PET-OMAD-S (machine-learned potential) predicts that a freestanding sheet of Nb₂SeTe₃ (+1.6% uniaxial strain along a shortest lattice vector, other dimensions held) has an E(ε) − E(0) of 1.695 meV per atom and an in-plane uniaxial stress (+ tensile, − compressive) of 0.824 N/m. PET-OMAD-S (machine-learned potential) gives Ca₅CdO₆ in Cm, No. 8 (+0.75% uniaxial strain along [100]) an E(ε) − E(0) of 0.338 meV per atom and a σ_uniaxial (tensile > 0) of 0.915 GPa. DFT (LDA) predicts that V₂CO in R-3m, No. 166 has a density of states at the Fermi level of 0.498 states/eV per atom and a Fermi-surface average of v_F of 4.434 10⁵ m/s. WC gives Cs₂SnGeI₆ in P4/m, No. 83 a cell volume per atom of 43 Å³ per atom. DFT (LDA) predicts that MgBe₂As₂ in P-3m1, No. 164 has a bulk modulus K of 85 GPa. MACE-MPA-0 (machine-learned potential) gives Fe₃PtCo₄ in P4/mmm, No. 123 a cell volume per atom of 12 Å³ per atom. EAM (force field) gives B2 TiCu in Pm-3m (started as CsCl type) a cell volume per atom of 15 Å³ per atom. Measurements on TiCu (P4/mmm) find a volume of 14.08 Å³/atom (diffraction). PET-OMAD-S (machine-learned potential) gives Mg3HgO4 in Cmmm (-0.75% biaxial strain in the (100) plane) an E(ε) − E(0) of 0.918 meV per atom and an average in-plane stress (σ_xx + σ_yy)/2 (tensile > 0) of -1.885 GPa.